{"compound": "YPtSb", "space_group": "F-43m", "system": "-2% biaxial strain in the (001) plane", "method": "PBEsol", "density [g/cm³]": 9.900, "mean distance to the nearest neighbour [Å]": 2.807, "shortest distance from Sb to its first shell of neighbours [Å]": 2.807, "longest distance from Sb to its first shell of neighbours [Å]": 2.807, "strain normal to the (001) plane [%]": 1.799}
{"compound": "CuCl₂", "system": "two-dimensional structure, +3% uniaxial strain in its plane, at right angles to a shortest lattice vector", "method": "PBEsol+U", "remark": "doubtful: it relaxed to a cell whose proportions differ from the given one's by over 8%", "net magnetic moment [μB per atom]": 0.3}
{"compound": "Mg3Cd3S4Se2", "space_group": "Cm", "system": "+2.25% shear strain between [010] and [001]", "method": "AM05", "calculated smallest direct gap [eV]": 0.658}
{"compound": "Au₅Ag₃Sn₈", "space_group": "No. 164", "method": "PW91", "density of states within about 0.4 eV of the Fermi level [states/eV per atom]": 0.355}
{"compound": "MoO₂Br₂", "system": "two-dimensional structure, -0.5% biaxial strain in its plane", "method": "optB88-vdW", "energy relative to the unstrained cell [meV/atom]": 0.436, "mean in-plane stress, positive in tension [N/m]": -0.484}
{"compound": "PtPdSi", "space_group": "No. 156", "method": "MACE-MPA-0 (machine-learned potential)", "shear modulus (Hill average) [GPa]": 56.48, "Young's modulus (Hill average) [GPa]": 151.8, "elastic constant C11 [GPa]": 257.8, "elastic constant C12 [GPa]": 149.4, "elastic constant C13 [GPa]": 134.1, "elastic constant C33 [GPa]": 165.5}
{"compound": "NbN", "space_group": "No. 109", "method": "PBE", "shear modulus (Hill average) [GPa]": 234.9, "Young's modulus (Hill average) [GPa]": 564.8, "elastic constant C11 [GPa]": 693.9, "elastic constant C12 [GPa]": 143.8, "elastic constant C13 [GPa]": 140.1, "experiment": "NbN (hexagonal epsilon-NbN, P63/mmc): shear modulus = 200.5 GPa (ceramic, 300 K, ultrasonic interferometry); NbN (ε, hexagonal, P63/mmc): Young's modulus = 480 GPa"}
{"compound": "Al3P2As", "space_group": "P3m1", "method": "r2SCAN+rVV10", "remark": "without LO-TO splitting", "highest zone-center phonon frequency [cm⁻¹]": 448}
{"compound": "W₂MoN₃", "space_group": "No. 187", "system": "-1% biaxial strain in the (0001) plane", "method": "PBEsol", "volume [Å³ per atom]": 10}
{"compound": "ZrSnS₄", "space_group": "No. 10", "method": "PBE+D3(BJ)", "bulk modulus [GPa]": 35}
{"compound": "wurtzite MgTe", "space_group": "No. 186", "method": "PBE", "remark": "doubtful", "volume [Å³ per atom]": 34, "experiment": "volume = 32.42 Å³/atom (diffraction)"}
{"compound": "TiSiO₄", "space_group": "No. 3", "method": "rigid-ion Morse (force field)", "bulk modulus [GPa]": 18}
{"compound": "TiNbVSi₆", "space_group": "No. 3", "method": "rev-vdW-DF2", "volume [Å³ per atom]": 14}
{"compound": "CuPt-type InGaP₂", "method": "MACE-MPA-0 (machine-learned potential)", "lowest optical phonon at the zone centre (negative if imaginary) [cm⁻¹]": 67.76}
{"compound": "FeCo2Ni", "space_group": "P4/mmm", "system": "+2% uniaxial strain along [100], other dimensions held", "method": "LDA", "calculated band gap [eV]": 0.0}
{"compound": "AlB2-type MoB₂", "system": "+2.25% shear strain between [0001] and [11-20]", "method": "AM05", "density of states within about 0.2 eV of the Fermi level [states/eV per atom]": 0.477, "mean Fermi velocity [10⁵ m/s]": 6.574, "energy relative to the unstrained cell [meV/atom]": 2.308, "shear stress [GPa]": 3.857}
{"compound": "NaZn₂In₂", "space_group": "No. 139", "system": "on the lattice of NaZn2Al2", "method": "optB88-vdW", "calculated band gap [eV]": 0.0}
{"compound": "YVO₂Se₂", "space_group": "No. 115", "system": "at 6 GPa", "method": "PBE", "calculated band gap [eV]": 0.0}
{"compound": "Ta₅Ge₃", "space_group": "No. 140", "system": "+3.6% biaxial strain in the (001) plane", "method": "PBEsol", "volume [Å³ per atom]": 17}
{"compound": "WMo₃Te₈", "space_group": "No. 25", "system": "+2% biaxial strain in the (010) plane", "method": "r2SCAN+rVV10", "calculated smallest direct gap [eV]": 0.894}
{"compound": "WMoS₃Te", "space_group": "No. 44", "system": "-2.25% biaxial strain in the (010) plane, other dimensions held", "method": "PBE+D3(BJ)", "mean distance to the nearest neighbour [Å]": 2.441, "shortest distance from Mo to its first shell of neighbours [Å]": 2.389, "longest distance from Mo to its first shell of neighbours [Å]": 2.403}
{"compound": "body-centered cubic Ta", "method": "PBEsol", "bulk modulus [GPa]": 211, "experiment": "bulk modulus = 196 GPa (298 K)"}
{"compound": "Cu₂CdPb", "space_group": "No. 225", "method": "PBEsol", "density of states within about 0.2 eV of the Fermi level [states/eV per atom]": 0.312, "mean Fermi velocity [10⁵ m/s]": 11.28, "shear modulus (Hill average) [GPa]": 0.73, "Young's modulus (Hill average) [GPa]": 2.18, "elastic constant C11 [GPa]": 82.88, "elastic constant C12 [GPa]": 80.45}
{"compound": "ScMnAl₂O₆", "space_group": "No. 7", "method": "PBE+U", "lattice constant a [Å]": 5.371, "lattice constant b [Å]": 5.052, "lattice constant c [Å]": 7.470, "β of the conventional cell [°]": 96.10}